Simulation summary

| crystal | symmetry | case | method | remark | highest optical phonon frequency at Γ [cm⁻¹] | expt. |
|---|---|---|---|---|---|---|
| tetragonal AIS | - | -3% biaxial (110) strain at constant perpendicular cell length | r²SCAN | without LO-TO splitting | 345 | - |
| Hf4CdSnC2 | P-6m2 | - | SevenNet-l3i5 (machine-learned potential) | without LO-TO splitting | 501 | - |
| Sr2ZrSnO6 | I4/m | - | SevenNet-0 (machine-learned potential) | without LO-TO splitting | 746 | - |
| hexagonal nickel(II) telluride | - | biaxially strained by +1% in the (0001) plane | GGA-PBEsol | without LO-TO splitting | 224 | - |
| InAlO3 | R3c | - | SevenNet-0 (machine-learned potential) | without LO-TO splitting | 649 | - |
| ordered Hf0.5Ti0.5N | P-6m2 | - | PET-MAD-S 1.6 (machine-learned potential) | without LO-TO splitting | 681 | - |
| KMgBi | P4/nmm | - | PET-OMAD-S (machine-learned potential) | without LO-TO splitting | 240 | - |
| CaF2-type cobalt disilicide | - | [111] axis strained uniaxially by +2% | GFN1-xTB (tight binding) | without LO-TO splitting | 333 | - |
| In5P2As3 | R3m | - | GGA-PBEsol | without LO-TO splitting | 316 | - |
| TiS2 (titanium(IV) sulfide) | P-3m1 | biaxially strained by +1.5% in the (0001) plane | GFN1-xTB (tight binding) | doubtful: it relaxed to a cell whose proportions differ from the given one's by over 8%; without LO-TO splitting | 307 | - |
| tetragonal BaTiO3 | P4mm | +3% biaxial strain in the (110) plane | GGA-PBE | without LO-TO splitting | 616 | unstrained BaTiO3 (P4mm): highest zone-centre phonon 515 cm⁻¹ (single crystal, Raman) |
| Mg3SSe2 | P3m1 | [11-20] axis strained uniaxially by -1.5% | GGA-PBE | without LO-TO splitting | 352 | - |
| Al2PAs | R3m | +1.2% biaxial strain in the (0001) plane | GGA-PBE | without LO-TO splitting | 407 | - |
| B2 ScRu | - | uniaxially strained by +3% along [110], zero transverse strain | SevenNet-l3i5 (machine-learned potential) | without LO-TO splitting | 180 | - |
| 1T-hafnium diselenide | P-3m1 | biaxially strained by -0.5% in the (0001) plane | PBE+D3(BJ) | without LO-TO splitting | 223 | - |
| ordered Sn0.5Ge0.5O2 | Cmmm | - | PET-OMat-S (machine-learned potential) | without LO-TO splitting | 739 | - |